First-principles data

We ran HSE06 hybrid DFT on TiIrAl2 (I-4m2) and found that its DOS within ~0.2 eV of E_F is 0.349 states/eV per atom and its mean Fermi speed is 5.670 10⁵ m/s.

When Cd replacing In (Cd_{In}) (site 2 of 4) in In3GaAs4 (Amm2, No. 38) (site fraction 1/12) is calculated with HSE06 hybrid DFT, the computed largest energy gap near the Fermi level is 0.347 eV and the computed energy gap between occupied and unoccupied states is 0.000 eV. In the lab, undoped In0.75Ga0.25As (alloy, F-43m) shows a band gap of 0.57 eV (12 K, band-to-band photoluminescence peak).

When Hf2FeNi6 (C2/m, No. 12) is calculated with OFR2, the computed bandgap energy is 0.00 eV.

We ran HSE06 hybrid DFT on a neutral Sn vacancy in Ag3Sn (I4/mmm) (32-atom cell) and found that its DOS within ~0.4 eV of E_F is 0.226 states/eV per atom.

We ran DFT-LDA on a (100) film of YMnSiN (about 7 Å thick (on the ordered crystal's own axes)) and found that its magnetic moment is 0.45 μ_B/atom.

When In substituting for Al in LaYAl2 (P4/mmm) (1 in 16) is calculated with HISS, the DOS within ~0.4 eV of E_F is 0.347 states/eV per atom.

We ran r2SCAN meta-GGA on the (100) surface of MgLaCu2Al (I-4m2) (4.1 Å film) (remark: doubtful) and found that its DOS within ~0.2 eV of E_F is 0.908 states/eV per atom.

We ran DFT (PBEsol) on V10Ga6C (P-31m) and found that its DOS within ~0.4 eV of E_F is 0.743 states/eV per atom.

When the (10-11) surface plane of hexagonal Fe3Ge (film 15.1 angstroms in thickness) is calculated with DFT (PBEsol), the workfunction is 4.36 eV.

When a neutral Al-on-Hf antisite in Hf2Ga2Al (Fdd2) (30-atom cell, from the pure elements) is calculated with DFT (PBEsol), the defect formation energy is 2.11 eV.

We ran HSE06 hybrid DFT on Te replacing Cl (Te_{Cl}) (4-fold site) in KCl3 (potassium trichloride) (P-1, No. 2) (site fraction 1/24) and found that its computed energy gap between occupied and unoccupied states is 1.556 eV, its M_tot per cell is 1 μ_B and its maximum site-projected spin moment is 0.593 μ_B.

We ran DFT (PBEsol) on LaSc3N2O3 (Cm, No. 8) and found that its electron effective mass is 1.11 m_e.